Task: estimate the PBE+D3 result for the (11-20) surface of NaBiS2 [R-3m] (6.0 Å film).
Answer: valence band maximum below the vacuum level 4.34 eV

Q: What does PBE+D3(BJ) give for the (11-20) surface of trigonal S2SeZn3 [#156] (t_film = 3.9 Å)?
A: The valence band maximum below the vacuum level is 5.93 eV.

Q: What does LDA give for a free-standing 2D crystal of monoclinic PdS3Se3Ta2 [#8] (N = 2 layers)?
A: The work function φ is 5.49 eV.

Task: estimate the PBEsol result for the (11-20) surface of rhombohedral Li3SnZn [#160] (t_film = 6.8 Å).
Answer: surface energy σ 0.87 J m-2

Q: What does r2SCAN give for a neutral Hf-on-La antisite in orthorhombic Hf2LaO7Y [#74] (44-site supercell, all Δμ = 0 relative to the elemental phases) (remark: doubtful: it includes the strain energy of another functional's geometry)?
A: The ΔEf is 3.05 eV.

Task: estimate the r2SCAN result for a (100) film of CoCu4 (about 7 Å thick ({211} on the underlying cubic axes)).
Answer: density of states N(E) averaged over approximately EF ± 0.2 eV 0.460 states/eV per atom, spin polarization P close to the Fermi level -28.83 % and largest local magnetic moment (spin contribution) 1.945 Bohr magnetons

Q: What does LDA give for a sheet of orthorhombic GeS [Pnma] (1 layer)?
A: The conduction band minimum below the vacuum level is 3.66 eV.
Experiment gives GeS (Pnma) an electron affinity of 4.11 eV (photoemission ionisation energy minus band gap).

Q: What does PBEsol give for a (10-10)-oriented film of CdNiSn2 (approximately 7 Å thick, indexed in the ordered unit cell, with Ga on the outermost Sn sites)?
A: The ⟨dNN⟩ is 2.496 Å, the out-of-plane distance between the outermost atoms is 4.709 Å and the nearest-neighbor distance between a substituted site and the rest of the film is 2.391 Å.